First-principles data

Formula & Space group & System & Method & Remark & Result & measured \\
\hline
As$_3$LiO$_8$ & C2/m & - & r²SCAN+rVV10 & doubtful & hole mass (harmonic mean over directions) 2.021 m_e & - \\
Sr2CoZnO2Se2 & P3m1 & -1% uniaxial strain along [11-20] & GGA-PBEsol & not the ground state; doubtful: the k-mesh, or the interpolation on it, may be too coarse; without LO-TO splitting & highest zone-center phonon frequency 619 cm⁻¹ & - \\
PdTi$_2$W & Immm & - & r²SCAN+rVV10 & - & volume 15.3 Å³ per atom & - \\
PdZn$_2$ & Fm$\bar{3}$m & - & HSE & - & volume 17.5 Å³ per atom & - \\
Al$_4$InN$_5$ & R$\bar{3}$m & (0001) biaxial strain, ε = +0.8% & HSE & - & theoretical band gap 4.14 eV & Al0.8In0.2N (alloy, P63mc): band gap 4.44 eV (film, in the basal plane, 300 K, spectroscopic ellipsometry) \\
InTi$_3$ & I4/mmm & - & HSE & - & density of states within about 0.2 eV of the Fermi level 0.549 states/eV per atom; mean Fermi velocity 3.916 10⁵ m/s & - \\
MgNb$_2$Ni$_3$ & P4/mmm & (001) biaxial strain, ε = +1.6% & MGGAC & - & density of states within about 0.2 eV of the Fermi level 0.768 states/eV per atom & - \\
MnV2O4 & Fd-3m & - & GGA-PBEsol & not the ground state & lowest optical phonon at the zone centre (negative if imaginary) -138.8 cm⁻¹ & - \\
BNaO$_4$V & I$\bar{4}$ & - & EV93 & - & theoretical band gap 0.26 eV & - \\
Sc3InN4 & P4/mmm & - & PBEsol on HSE06 bands with spin–orbit coupling & doubtful & electron mobility at 300 K (along c) 0.116 cm²/(V s); electron mobility at 300 K (along the stress) 0.116 cm²/(V s); hole mobility at 300 K (mean over directions) 181.5 cm²/(V s); hole mobility at 300 K (in the basal plane) 255.7 cm²/(V s); hole mobility at 300 K (along c) 33.12 cm²/(V s); hole mobility at 300 K (along the stress) 33.12 cm²/(V s) & - \\
GePd$_5$Sb & P4/mmm & - & r²SCAN & - & formation energy -0.46 eV per atom & - \\
dihafnium sulfide & P$\bar{3}$m1 & - & GGA-PBEsol & - & formation energy -1.10 eV per atom & - \\
Ba2CdTe2F2 & P-4m2 & on the lattice of Ba2ZnTe2F2 & PBE0 & - & lowest optical phonon at the zone centre (negative if imaginary) 51.93 cm⁻¹ & - \\
AlGa$_3$O$_6$ & R$\bar{3}$ & - & r²SCAN+D3(BJ)-ATM & - & highest zone-centre vibration of the computed cell 775.0 cm⁻¹ & - \\
GaS$_4$ScSr & P4/nbm & - & r²SCAN+D3(BJ)-ATM+SOC & - & volume 24.4 Å³ per atom & - \\
Cd$_2$SSe$_2$TeZn$_2$ & Amm2 & - & WC & - & theoretical band gap 0.30 eV & - \\
HfO$_3$Zn & Pnma & - & GGA-PBEsol & - & volume 11.2 Å³ per atom & - \\
AlO$_3$Sn & P$\bar{3}$1m & - & rev-vdW-DF2 & doubtful: it includes the strain energy of another functional's geometry & formation energy -2.35 eV per atom & - \\
Pd$_5$Ti$_3$ & P4/mmm & (110) biaxial strain, ε = -1.6% & GGA-PBEsol & - & lowest optical phonon at the zone centre (negative if imaginary) 62.77 cm⁻¹ & - \\
A15 V3Ir & Pm-3n & +1.5% uniaxial strain along [001] & BEEF-vdW & - & density of states within about 0.2 eV of the Fermi level 0.688 states/eV per atom; energy relative to the unstrained cell 3.542 meV/atom; uniaxial stress, positive in tension 5.662 GPa & - \\
Ca2In2Se5 & P-3m1 & - & optPBE-vdW & - & volume 29.8 Å³ per atom & - \\
Mg$_2$O$_3$V & C2/m & - & r²SCAN & - & volume 9.5 Å³ per atom & - \\
VPt & P4/mmm & +3% biaxial strain in the (100) plane & PET-OMat-S (machine-learned potential) & - & energy relative to the unstrained cell 39.58 meV/atom; mean in-plane stress, positive in tension 13.81 GPa & - \\
titanium monoselenide & P$\bar{6}$m2 & - & GGA-PBEsol & - & bulk modulus 129 GPa & - \\